We ran r2SCAN+rVV10 on C$_6$H$_6$As$_2$Cl$_4$N$_2$ [P$\bar{1}$] and found that its G-modulus is 5.2 GPa, its Young's modulus of elasticity is 13.5 GPa, its Poisson's ratio σ is 0.29, its density is 2.28 g cm⁻³, its bulk modulus B is 10.4 GPa and its A^U is 2.6.
When Rb3K2InBr6 [C2/m] is calculated with r2SCAN+rVV10, the G-modulus is 7.5 GPa, the Young's modulus of elasticity is 19.7 GPa, the Poisson's ratio σ is 0.31, the density is 3.42 g cm⁻³, the bulk modulus B is 17.3 GPa and the A^U is 4.2.
When C18H12AuS12 [P-1] is calculated with r2SCAN+rVV10, the G-modulus is 11.1 GPa, the Young's modulus of elasticity is 28.0 GPa, the Poisson's ratio σ is 0.26, the density is 2.48 g cm⁻³, the bulk modulus B is 16.1 GPa and the A^U is 4.6.
When V$_3$InC [Cmcm] is calculated with r2SCAN meta-GGA, the G-modulus is 83.3 GPa, the Young's modulus of elasticity is 210 GPa, the Poisson's ratio σ is 0.26, the density is 6.79 g cm⁻³, the bulk modulus B is 141 GPa and the A^U is 0.40.
We ran r2SCAN meta-GGA on V3W [Fm-3m] and found that its G-modulus is 57.3 GPa, its Young's modulus of elasticity is 156 GPa, its Poisson's ratio σ is 0.36, its density is 9.98 g cm⁻³, its bulk modulus B is 189 GPa and its A^U is 0.49.
When Ni9GaSb2 [P4/mmm] is calculated with r2SCAN meta-GGA, the G-modulus is 87.8 GPa, the Young's modulus of elasticity is 229 GPa, the Poisson's ratio σ is 0.30, the density is 9.67 g cm⁻³, the bulk modulus B is 194 GPa and the A^U is 0.17.
We ran r2SCAN meta-GGA on intermetallic TbPt₂Sn [P6₃/mmc] and found that its G-modulus is 53.3 GPa, its Young's modulus of elasticity is 142 GPa, its Poisson's ratio σ is 0.33, its density is 13.7 g cm⁻³, its bulk modulus B is 140 GPa and its A^U is 0.09.
When La$_2$RuPN [P4/nmm] is calculated with r2SCAN meta-GGA, the G-modulus is 52.1 GPa, the Young's modulus of elasticity is 133 GPa, the Poisson's ratio σ is 0.28, the density is 7.07 g cm⁻³, the bulk modulus B is 98.0 GPa and the A^U is 0.70.
We ran r2SCAN meta-GGA on CuMnIn$_4$S$_8$ [R3m] and found that its G-modulus is 23.8 GPa, its Young's modulus of elasticity is 64.6 GPa, its Poisson's ratio σ is 0.36, its density is 4.64 g cm⁻³, its bulk modulus B is 75.9 GPa and its A^U is 2.7.
When ZrMnCo₂Ir₂Al₂ [P4̄m2] is calculated with r2SCAN meta-GGA, the G-modulus is 95.5 GPa, the Young's modulus of elasticity is 246 GPa, the Poisson's ratio σ is 0.29, the density is 10.5 g cm⁻³, the bulk modulus B is 195 GPa and the A^U is 0.52.
We ran r2SCAN meta-GGA on V$_4$NiRh$_4$ [I4/mmm] and found that its G-modulus is 75.1 GPa, its Young's modulus of elasticity is 202 GPa, its Poisson's ratio σ is 0.35, its density is 9.44 g cm⁻³, its bulk modulus B is 215 GPa and its A^U is 1.0.
We ran r2SCAN meta-GGA on VZnGa [P4/nmm] and found that its G-modulus is 56.5 GPa, its Young's modulus of elasticity is 142 GPa, its Poisson's ratio σ is 0.26, its density is 7.03 g cm⁻³, its bulk modulus B is 96.1 GPa and its A^U is 0.68.
When Ru$_2$TiGa [P4/mmm] is calculated with r2SCAN meta-GGA, the G-modulus is 104 GPa, the Young's modulus of elasticity is 270 GPa, the Poisson's ratio σ is 0.30, the density is 9.52 g cm⁻³, the bulk modulus B is 230 GPa and the A^U is 0.15.
When PdPt2Zn3 [P4/mmm] is calculated with r2SCAN meta-GGA, the G-modulus is 69.6 GPa, the Young's modulus of elasticity is 186 GPa, the Poisson's ratio σ is 0.33, the density is 13.6 g cm⁻³, the bulk modulus B is 185 GPa and the A^U is 0.72.
When Y$_2$Mg$_3$ [P4/mmm] is calculated with r2SCAN meta-GGA, the G-modulus is 25.8 GPa, the Young's modulus of elasticity is 64.4 GPa, the Poisson's ratio σ is 0.25, the density is 3.12 g cm⁻³, the bulk modulus B is 42.5 GPa and the A^U is 2.1.
When Y$_2$Ni$_3$RhGe$_4$ [P$\bar{4}$m2] is calculated with r2SCAN meta-GGA, the G-modulus is 61.0 GPa, the Young's modulus of elasticity is 159 GPa, the Poisson's ratio σ is 0.31, the density is 7.70 g cm⁻³, the bulk modulus B is 137 GPa and the A^U is 0.30.
When InRh$_4$Se$_8$ [F$\bar{4}$3m] is calculated with r2SCAN meta-GGA, the G-modulus is 12.7 GPa, the Young's modulus of elasticity is 35.8 GPa, the Poisson's ratio σ is 0.41, the density is 6.45 g cm⁻³, the bulk modulus B is 64.9 GPa and the A^U is 0.17.
When BaCo2Ga6Al3 [P6/mmm] is calculated with r2SCAN meta-GGA, the G-modulus is 64.6 GPa, the Young's modulus of elasticity is 155 GPa, the Poisson's ratio σ is 0.20, the density is 6.04 g cm⁻³, the bulk modulus B is 86.9 GPa and the A^U is 0.08.
We ran r2SCAN meta-GGA on BaCaMg$_2$Si$_2$ [P$\bar{3}$m1] and found that its G-modulus is 32.9 GPa, its Young's modulus of elasticity is 79.0 GPa, its Poisson's ratio σ is 0.20, its density is 2.99 g cm⁻³, its bulk modulus B is 42.8 GPa and its A^U is 0.30.
When MnBO$_3$ [C2/c] is calculated with r2SCAN+U, the G-modulus is 75.7 GPa, the Young's modulus of elasticity is 196 GPa, the Poisson's ratio σ is 0.30, the density is 4.13 g cm⁻³, the bulk modulus B is 146 GPa and the A^U is 1.0.
We ran r2SCAN+U on Ni(SeO3)2 [P21/c] and found that its G-modulus is 34.4 GPa, its Young's modulus of elasticity is 83.9 GPa, its Poisson's ratio σ is 0.22, its density is 4.43 g cm⁻³, its bulk modulus B is 45.1 GPa and its A^U is 3.0.
We ran r2SCAN meta-GGA on C14 NbMn$_2$ and found that its G-modulus is 99.8 GPa, its Young's modulus of elasticity is 231 GPa, its Poisson's ratio σ is 0.16, its density is 7.65 g cm⁻³, its bulk modulus B is 112 GPa and its A^U is 0.04.
When CaV$_2$O$_6$ [C222] is calculated with r2SCAN meta-GGA, the G-modulus is 20.9 GPa, the Young's modulus of elasticity is 55.3 GPa, the Poisson's ratio σ is 0.32, the density is 3.22 g cm⁻³, the bulk modulus B is 49.9 GPa and the A^U is 0.98. Experimentally, CaV2O6 (C2/m) has a bulk modulus of 49.1 GPa (powder, high-pressure synchrotron X-ray diffraction).
We ran r2SCAN meta-GGA on ScTi$_2$B$_6$ [P6/mmm] and found that its G-modulus is 250 GPa, its Young's modulus of elasticity is 555 GPa, its Poisson's ratio σ is 0.11, its density is 4.22 g cm⁻³, its bulk modulus B is 234 GPa and its A^U is 0.13.
We ran r2SCAN meta-GGA on Sr$_2$MgNi$_3$Ge$_4$ [P$\bar{4}$m2] and found that its G-modulus is 45.1 GPa, its Young's modulus of elasticity is 115 GPa, its Poisson's ratio σ is 0.27, its density is 6.00 g cm⁻³, its bulk modulus B is 83.5 GPa and its A^U is 0.25.
When W$_2$Ni$_3$Si Laves phase is calculated with r2SCAN meta-GGA, the G-modulus is 160 GPa, the Young's modulus of elasticity is 405 GPa, the Poisson's ratio σ is 0.27, the density is 13.2 g cm⁻³, the bulk modulus B is 287 GPa and the A^U is 0.02.
When Sc$_5$ZrRu$_6$ [Immm] is calculated with r2SCAN meta-GGA, the G-modulus is 65.3 GPa, the Young's modulus of elasticity is 172 GPa, the Poisson's ratio σ is 0.32, the density is 7.77 g cm⁻³, the bulk modulus B is 159 GPa and the A^U is 0.56.
We ran r2SCAN meta-GGA on Ti$_2$VC$_2$ [Cmcm] and found that its G-modulus is 148 GPa, its Young's modulus of elasticity is 367 GPa, its Poisson's ratio σ is 0.24, its density is 5.28 g cm⁻³, its bulk modulus B is 237 GPa and its A^U is 0.09.
We ran r2SCAN meta-GGA on Ba2Pd6SiB [R-3m] and found that its G-modulus is 18.0 GPa, its Young's modulus of elasticity is 51.0 GPa, its Poisson's ratio σ is 0.42, its density is 8.28 g cm⁻³, its bulk modulus B is 102 GPa and its A^U is 0.77.
We ran r2SCAN+rVV10 on Tl(H$_2$S)(SH) [P$\bar{1}$] and found that its G-modulus is 4.9 GPa, its Young's modulus of elasticity is 12.7 GPa, its Poisson's ratio σ is 0.30, its density is 4.14 g cm⁻³, its bulk modulus B is 9.9 GPa and its A^U is 2.0.
We ran r2SCAN meta-GGA on HfPdCuSi$_2$ [I$\bar{4}$m2] and found that its G-modulus is 71.8 GPa, its Young's modulus of elasticity is 189 GPa, its Poisson's ratio σ is 0.32, its density is 9.08 g cm⁻³, its bulk modulus B is 170 GPa and its A^U is 0.39.
When Sr$_2$AuIn [P4/mmm] is calculated with r2SCAN meta-GGA, the G-modulus is 18.7 GPa, the Young's modulus of elasticity is 47.9 GPa, the Poisson's ratio σ is 0.28, the density is 6.63 g cm⁻³, the bulk modulus B is 36.3 GPa and the A^U is 0.59.